Crystal & Symmetry & Case & Functional & Result & lab value \\
\hline
TlAgBi2SnSe2S3 & R3m & - & r2SCAN+rVV10 & calculated band gap 0.18 eV & - \\
CuGaTeS & Cc & - & r²SCAN & bulk modulus 67 GPa & - \\
PtSnO4 & C2/m & temperature: 300 & Boltzmann equation in PET-MAD, on a structure that the potential relaxed and DFT didn't & mean lattice thermal conductivity at 300 K by the Boltzmann equation in a learned potential 27.16 W/(m K); lattice thermal conductivity in its best direction at 300 K by the Boltzmann equation in a learned potential 53.92 W/(m K); lattice thermal conductivity in its worst direction at 300 K by the Boltzmann equation in a learned potential 10.27 W/(m K); ratio of the best direction's lattice thermal conductivity to the worst's at 300 K by the Boltzmann equation in a learned potential 5.25; mean lattice thermal conductivity with one isotope of each element at 300 K by the Boltzmann equation in a learned potential 27.70 W/(m K); mean width of the phonons, as a share of their frequency, at 300 K by the Boltzmann equation in a learned potential 0.70 % & - \\
ordered K$_{0.75}$Li$_{0.25}$Br & No. 167 & - & HSE06 & calculated band gap 5.34 eV & - \\
intermetallic HfCu & No. 129 & - & r2SCAN+D4 & energy of formation -0.13 eV per atom & - \\
Rb3Ge2Br7 & P21/c & - & the Bethe-Salpeter equation (on r2SCAN's bands) & binding energy of the lowest singlet exciton by the Bethe-Salpeter equation 0.713 eV; height of the lowest singlet exciton above the lowest triplet 568.0 meV; best-polarised oscillator strength of the first bright exciton 6.2 per nm³; total oscillator strength of the first bright exciton 2.07 per nm³; separation of the lowest singlet from the first that isn't dark 158 meV; height of the first bright exciton above the lowest singlet 158 meV & - \\
Sc4MgB4N3 & P-3m1 & - & r²SCAN & energy of formation -1.33 eV per atom & - \\
SiSe$_2$ & No. 164 & - & HSE06+D3 & highest vibration at Γ, without the longitudinal shift, in HSE06 493 cm⁻¹; share of the strongest infrared line in the strength of all, in HSE06 94 %; strength of the strongest infrared line in HSE06 1556 km/mol per formula unit; strength per volume of all the infrared lines in HSE06 27.36 km/mol per Å³; frequency of the strongest infrared line in HSE06 311 cm⁻¹ & SiSe2 (bulk chain structure of edge-sharing tetrahedra, Ibam): highest zone-centre phonon 515 cm⁻¹ (Raman) \\
lithium indium gallium telluride Li$_3$In$_2$GaTe$_6$ & No. 122 & - & Meep, on r2SCAN with the gap of HSE06 & wire-grid extinction ratio at 248 nm 44.5 dB; wire-grid transmittance at 248 nm 42 % & - \\
strontium cobalt boride SrCo$_{12}$B$_6$ & No. 166 & - & r²SCAN & energy of formation -0.17 eV per atom & - \\
intermetallic KAlSn$_5$ & No. 152 & - & r2SCAN+rVV10 & volume 32.4 Å³ per atom & - \\
BeGaBO4 & R-3 & - & r²SCAN & net moment 0.00 μB per atom & - \\
marcasite FeS$_2$ & No. 58 & - & r²SCAN & reflectance at 58.4 nm by TDDFT 34.1 %; reflectance at 30.4 nm by TDDFT 0.67 %; depth of absorption at 58.4 nm by TDDFT 7.0 nm; depth of absorption at 30.4 nm by TDDFT 52.4 nm & - \\
calcium thorium nitride Ca$_2$ThN$_2$ & No. 166 & - & r2SCAN+rVV10 & bulk modulus 71 GPa & - \\
TiSi$_2$O$_6$ & No. 5 & - & r²SCAN & energy of formation -3.07 eV per atom & - \\
(113)-oriented intermetallic TiW$_7$ surface & No. 123 & - & r²SCAN & surface energy 3.68 J/m² & - \\
nickel beryllium silicide Ni$_5$Be$_4$Si$_4$ & No. 215 & - & r²SCAN & volume 11.2 Å³ per atom & - \\
Ca$_3$YB$_8$O$_{15}$N & No. 173 & - & HSE06 & calculated least direct gap 5.64 eV; calculated band gap with spin-orbit coupling 5.59 eV & - \\
mercury arsenide HgAs$_2$ & No. 33 & temperature: 900, bands: hse06, carriers: electrons, doping: 19 & strained cells' levels (r2SCAN, without spin-orbit coupling) & electrons' deformation potential 4.0 eV & - \\
potassium gold oxide K$_4$AuO & No. 63 & - & r2SCAN, from the Fermi surface & mean plasma frequency 1.70 eV & - \\
Tl4Ge8S3 & R-3m & wavelength: 850, thickness: 1500, diameter: 20, bias: 2, gap: HSE06, bands: hse06 & a photodiode's simulation (drift-diffusion, with HSE06's gap and carriers and r2SCAN+rVV10's spectrum) & photodiode bandwidth 13.97 GHz; quantum efficiency at 850 nm 100 %; bandwidth-efficiency product 13.93 GHz; saturation current density 1351.2 A/cm² & - \\
Rb2Sc(HPO3)2Cl & P-3m1 & - & HSE06 & calculated band gap 6.18 eV & - \\
gadolinium gold oxide GdAu$_3$O$_6$ & No. 2 & - & r²SCAN & bulk modulus 109 GPa & - \\
6H-AlAs & P63mc & - & r²SCAN & lattice thermal conductivity along a at 300 K by the Boltzmann equation in r2SCAN 80.95 W/(m K); lattice thermal conductivity along b at 300 K by the Boltzmann equation in r2SCAN 80.95 W/(m K); lattice thermal conductivity along c at 300 K by the Boltzmann equation in r2SCAN 53.74 W/(m K); free path beyond which half of the heat is carried at 300 K by the Boltzmann equation in r2SCAN 396.2 nm; mean lattice thermal conductivity with one isotope of each element at 300 K by the Boltzmann equation in r2SCAN 71.88 W/(m K); share of the heat-carrying phonons' scattering that is by four-phonon collisions at 300 K by the Boltzmann equation in r2SCAN 17.2 % & AlAs (F-43m): thermal conductivity 84 W/(m K) (bulk, approximate value), thermal conductivity 0.8 W/(cm K) (300 K) \\